TlB3O5 (P212121): theory against experiment

### Volume
| source | value | notes |
|---|---|---|
| r2SCAN+rVV10 | 11.76 Å³/atom | calculated |
| r2SCAN | 12.29 Å³/atom | calculated |
| expt. | 12.18 Å³/atom | diffraction |